Calculated properties

DFT-PBEsol predicts that Ca2Cu2Zn (space group Immm) has a V/N of 20.0 Å^3/atom.
As measured, RbAuCl4 (C2/c) has a formation enthalpy of -614 kJ/mol (isoperibol solution calorimetry). DFT-r2SCAN gives rubidium tetrachloroaurate(III) (RbAuCl$_4$) (space group C2/c) a heat of formation of -1.13 eV/atom.
DFT-r2SCAN gives ordered Hf$_{0.5}$Zr$_{0.5}$NbGa (space group P4/nmm) a heat of formation of -0.48 eV/atom.
MACE-MPA-0 (machine-learned potential) gives Co$_3$Au$_3$Sn$_2$ (space group P-4m2) a B$_0$ of 130 GPa.
DFT-r2SCAN predicts that ordered Mg$_2$Si$_{0.5}$Ge$_{0.5}$O$_4$ (space group F-43m) (+1.5% biaxial strain parallel to (001), zero out-of-plane strain) has a calculated E$_g$^dir of 4.518 eV.
DFT-PBEsol predicts that Fe2Pt (space group C2/m) (at 9 GPa) has a lattice parameter along the a axis of 8.854 angstrom, a length of lattice vector b of 2.738 angstrom, a cell length c of 6.514 angstrom, a mass density of 13.79 g/cm^3, a mean nearest-neighbor separation of 2.457 angstrom and a d$_{min}$(Fe–first shell) of 2.393 angstrom.
EAM (force field) predicts that Pt$_5$Cu$_7$ (space group Cm) (remark: without LO-TO splitting) has an ω$_{max}$(Γ) of 252 cm⁻¹.
PBEsol+D3(BJ) predicts that Al5InNP3As2 (space group Pm) has a V/N of 19.8 Å^3/atom.
PET-OMat-S (machine-learned potential) predicts that Hg$_4$MnSe$_4$Te (space group I-4) has a lowest optical-branch frequency at the BZ center (negative for an imaginary mode) of 20.15 cm⁻¹.
PET-MAD-S 1.6 (machine-learned potential) predicts that LiLuCl$_4$ (space group I4$_1$/a) has a lowest optical-branch frequency at the BZ center (negative for an imaginary mode) of 81.70 cm⁻¹.
DFT-PBEsol predicts that Sn4Si7C (space group Pm) (-1% biaxial strain in the (010) plane) has a calculated energy band gap of 0.00 eV.
DFT-r2SCAN gives Sc2Rh4TlAl (space group P4/mmm) an electronic density of states near the Fermi level (within about 0.2 eV) of 0.210 states/eV per atom, a Voigt–Reuss–Hill shear modulus of 79.63 GPa, a Hill-averaged Young's modulus of 206.4 GPa, a C11 of 274.2 GPa, a C12 of 100.8 GPa and a C13 of 132.9 GPa.
MACE-MPA-0 (machine-learned potential) predicts that ordered In$_{0.5}$Ga$_{0.5}$P$_{0.75}$Sb$_{0.25}$ (space group Cm) ((010) plane strained biaxially by +1.5%) has a V/N of 26.4 Å^3/atom.
DFT-PBEsol predicts that CsMnC$_3$N$_3$ (space group Fm-3m) has a net magnetization of 0.12 Bohr magnetons per atom.
DFT-r2SCAN gives In2CO (space group R-3m) a heat of formation of -0.20 eV/atom.
DFT-PBEsol gives Cu2InGaS4 (space group I-42m) a V/N of 19.6 Å^3/atom.
r2SCAN+D3(BJ)-ATM gives C$_4$H$_8$N$_2$O$_2$Se (space group P-1) a V/N of 9.7 Å^3/atom.
DFT-PBEsol gives Sc$_2$MnCuSi$_4$ (space group Amm2) a heat of formation of -0.59 eV/atom.
DFT-HSE06 predicts that ScTiSnN (space group P-3m1) has a V/N of 15.5 Å^3/atom.
PET-MAD-S 1.6 (machine-learned potential) predicts that ordered SnS$_{0.2}$Te$_{0.8}$ (space group Imm2) ((100) plane strained biaxially by +1.5%) has a V/N of 32.3 Å^3/atom.
PET-MAD-S 1.6 (machine-learned potential) gives Hf$_2$AlC (space group P6$_3$/mmc) (cell parameters taken from Ta$_2$AlC) a C44 of 145.0 GPa, a VRH Poisson's ratio of 0.243, a longitudinal wave velocity of the polycrystalline aggregate of 5.865 km s⁻¹, a shear sound speed (polycrystalline) of 3.419 km s⁻¹ and a θ$_D$^el of 465.4 K.
PBEsol+DMFT gives NbZrTi$_2$O$_8$ (space group P422) a calculated energy band gap of 0.49 eV.
PET-OMat-S (machine-learned potential) predicts that Ti$_4$Ru$_3$ (space group R-3) has a heat of formation of -0.63 eV/atom.
Experimentally, UBi2 (P4/nmm) has a formation enthalpy of -102 kJ/mol (298 K). DFT-HSE06 predicts that uranium dibismuthide (UBi$_2$) (space group Pnma) (remark: doubtful: it includes the strain energy of another functional's geometry) has a heat of formation of -0.48 eV/atom.